- AlSb (space group F-43m), (110) surface, 4.4 Å film: RPBE+D3 EA 3.64 eV [measured: electron affinity = 3.65 eV (single crystal, (110) face, photoelectric threshold minus gap)]
- Ga₂Se₃, film, in (010) orientation,, about 12 Å thick: PBE0@PBE calculated lowest direct bandgap 2.846 eV
- Mn₆SnBi (space group P-6m2): LDA N(E) within ~0.4 eV of E_F 1.101 states/eV per atom, spin polarization near the Fermi level 6.63 %, maximum spin magnetic moment on a single atom 2.104 Bohr magnetons
- CuAl2O4 (space group Fd-3m): PBE magnetic moment 0.14 μB per atom
- Ba₄HF₃Cl₄ (space group I-42m): PBE volume per atom 24.1 Å3/atom
- HfC (space group P6₃mc), N(C) (5-fold site), 1 in 16: WC (remark: doubtful: it includes the strain energy of another functional's geometry) ΔE_sub -2.61 eV
- Si4CGe3 (space group R3m), neutral Ge vacancy (site 2 of 3), 32-atom cell: r²SCAN avg. 1NN radial relaxation around the defect (+ outward, − inward) -0.130 Å, maximum atomic displacement in the host lattice 0.322 Å
- ordered GaTe₀.₂₅Se₀.₇₅ (space group P3m1), I(Se) (site 1 of 3), under +2.4% of biaxial strain in the (0001) plane, 1 in 12: PBE+D3(BJ) cell length a 3.949 Å, c 15.87 Å, average of the 3 shortest interatomic distances from the doping site 2.827 Å, change in average atomic volume 1.499 %
- TlI (space group Cmcm): GLLB-SC calculated lowest direct bandgap 3.480 eV [measured: band gap = 2.87 eV (single crystal, 2 K, polarised reflectance)]
- In₂AlN₃ (space group P3m1), Si(Al), 1 in 4: PBE calculated energy of the lowest unoccupied state relative to the highest occupied state 0.000 eV
- MoNbS4 (space group P-6m2), neutral Mo interstitial, 24-atom cell: optB88-vdW N(E) within ~0.4 eV of E_F 0.367 states/eV per atom
- MnCo (space group Pm-3m), (110) surface plane, 9.9 Å film: r²SCAN N(E) within ~0.2 eV of E_F 0.874 states/eV per atom, spin polarization near the Fermi level 52.37 %, maximum spin magnetic moment on a single atom 3.701 Bohr magnetons
- YInN₂ (space group P4/mmm), Inᵢ⁰, 32-atom cell, from the pure elements: PET-MAD-S 1.6 (machine-learned potential) formation energy 6.36 eV
- MgScAlO₄ (space group R3m), (11-20) surface plane, 8.2 Å film: revPBE calculated lowest direct bandgap 3.836 eV
- Pb2ZrTiO6 (space group I4mm), neutral Zr interstitial, 30-atom cell, from the pure elements: LDA (remark: doubtful: it includes the strain energy of another functional's geometry) formation energy -0.94 eV
- TiNiSi₂ (space group Pmmm), Fe(Ni), 1 in 8: r²SCAN N(E) within ~0.4 eV of E_F 0.517 states/eV per atom
- ZrTaC₂ (space group R-3m): PBEsol ΔE_f -0.86 eV per atom
- zinc-blende Sn₀.₅Ge₀.₅: optB88-vdW N(E) within ~0.4 eV of E_F 0.061 states/eV per atom
- Ta₂NbN₃ (space group Amm2): PBEsol volume per atom 10.7 Å3/atom
- HfSnO₄ (space group Cmmm), (100) surface plane, 13.5 Å film: PBEsol EA 6.04 eV
- NbW₂MoS₈ (space group Pmm2): r²SCAN N(E) within ~0.4 eV of E_F 0.213 states/eV per atom
- ordered InP₀.₅Sb₀.₅ (space group R3m), (11-20) surface plane, 6.7 Å film: LDA EA 4.68 eV
- rhombohedral ZnIn₂S₄, V(S)⁰ (next to 3 In and 1 Zn), 28-atom cell: r2SCAN+D3(BJ) calculated maximum bandgap in the neighbourhood of the Fermi energy 1.034 eV, calculated energy of the lowest unoccupied state relative to the highest occupied state 1.034 eV [measured: undoped ZnIn2S4 (R3m): band gap = 2.86 eV (single crystal, optical absorption at room temperature)]
- B4 ZnO, (10-10) surface plane, 11.2 Å film: LDA calculated lowest direct bandgap 1.111 eV [measured: bulk ZnO (wurtzite, P63mc): band gap = 3.37 eV (bulk)]